Computed values

| crystal | symmetry | case | measured | method | remark | calculated energy band gap [eV] |
|---|---|---|---|---|---|---|
| WMoN2(100) | Imm2, no. 44 | 7.2 Å film | - | r2SCAN | - | 0.00 |
| SnSi2 | P3m1, no. 156 | - | - | HSE06@PBE | - | 0.66 |
| HfZr2S3 | R32, no. 155 | - | - | optB88-vdW | - | 0.00 |
| Ga3AlAs4(010) | Cm, no. 8 | 6.1 Å film | Ga0.75Al0.25As (alloy, F-43m): band gap = 1.81 eV (film, 300 K, direct, reflectivity) | HSE06@PBE | - | 0.92 |
| beryllium telluride (BeTe) | F-43m, no. 216 | (110)-oriented surface, 9.9 Å film | bulk BeTe (zincblende, F-43m): band gap = 2.7 eV | HSE06 | - | 2.24 |
| GeSSe | P3m1 | sheet, 4 layers | - | HSEsol | doubtful: the step to a band edge, which was taken from another method's bands, may not hold here | 0.18 |
| NbVO5 | Cm | - | - | r2SCAN | - | 2.00 |
| galena (PbS) | Fm-3m | - | band gap = 0.42 eV (300 K) | HSE06 | - | 0.75 |
| bct carbon(101) | I4/mmm, no. 139 | 10.8 Å film, hydrogen-capped | bulk C (phase not stated): band gap = 5.33 eV (insulating carbon (diamond)) | HSE06 | - | 2.68 |
| tetragonal barium tetrafluorostannate | - | - | - | PBE0@PBE | - | 5.20 |
| GeSiO4(010) | P21/c, no. 14 | 6.6 Å film | - | revPBE+D3 | - | 2.81 |
| Hf2SnS3O3 | - | two-dimensional structure | - | HSE06@PBE | - | 2.14 |
| rhombohedral K2Sn2O3 | - | - | - | GW (G0W0 from PBE) | - | 1.74 |
| SrPdAuGe2 | F222, no. 22 | - | - | PBEsol | - | 0.00 |
| In5AlN4As2 | Cm, no. 8 | - | - | PBE | - | 0.00 |
| zirconium ditelluride (ZrTe2) | P-3m1, no. 164 | - | - | PW91 | - | 0.00 |